LuFeC2 [P4/nmm] was studied in r2SCAN, where its B$_0$ equals 150 GPa. Within HSE12, Co2Pt4AuCu [P4mm] is found to have a theoretical E$_{gap}$ of 0.00 eV. Within r2SCAN-L, trigonal NbW$_3$S$_3$Se$_5$ [P3m1] (+2% biaxial strain in the (0001) plane) is found to have a mean density of states in a window of roughly ±0.4 eV centred on E$_F$ of 0.246 states/eV per atom. Within PBEsol, orthorhombic Ti$_3$NbCN$_3$ [Amm2] is found to have a Debye temperature derived from elastic moduli of 869.8 K. When IrGe (Pnma) at ambient pressure is measured, the volume is 15.37 Å³/atom (diffraction). Within PBEsol, orthorhombic IrGe [Pnma] (at 6 GPa) is found to have a mean atomic volume of 15.0 Å³/atom. Within MN15-L, rhombohedral trizinc dinitride [R$\bar{3}$c] is found to have a mean density of states in a window of roughly ±0.2 eV centred on E$_F$ of 0.038 states/eV per atom. Within r2SCAN, orthorhombic BaCu$_2$TiS$_4$ [I222] (at 3 GPa) is found to have a harmonic average of the effective mass of holes over crystal directions of 0.427 m₀. hexagonal Hf$_4$SnC$_3$ [P6$_3$/mmc] was studied in TASK, where its mean density of states in a window of roughly ±0.4 eV centred on E$_F$ equals 0.222 states/eV per atom. orthorhombic Ge$_2$N$_2$O [Cmc2$_1$] (+1.5% uniaxial strain along [100]) was studied in HSE06, where its theoretical E$_{gap}$ equals 4.41 eV. trigonal Cd$_4$Sn$_2$SeTe$_5$ [P3m1] was studied in PBEsol, where its mean atomic volume equals 27.4 Å³/atom. FePtCuNi2 [Pm] (Pm order with 47% unlike pairs) was studied in r2SCAN, where its mean density of states in a window of roughly ±0.4 eV centred on E$_F$ equals 0.850 states/eV per atom, its spin polarization near the Fermi level equals -61.53 % and its highest spin magnetic moment among all atomic sites equals 3.010 Bohr magnetons. Within AM05, LiTiPb2O6 [R3] is found to have a mean density of states in a window of roughly ±0.2 eV centred on E$_F$ of 0.292 states/eV per atom. Within TASK, trigonal Ni$_2$Au$_3$CuSn$_6$ [P$\bar{3}$1m] (P-31m order with 33% unlike pairs) is found to have a theoretical E$_{gap}$ of 0.00 eV. Within vdW-DF3-opt1, orthorhombic Ge$_2$SeTe [Pmn2$_1$] is found to have a formation energy of -0.14 eV/atom. Within mBEEF, monoclinic NbWMoSe$_6$ [Cm] (remark: doubtful: it includes the strain energy of another functional's geometry) is found to have a formation energy of -0.61 eV/atom. Within GW (G0W0 from PBEsol), MgHg2Zn2Se5 [I-4m2] is found to have a theoretical E$_{gap}$ of 1.14 eV.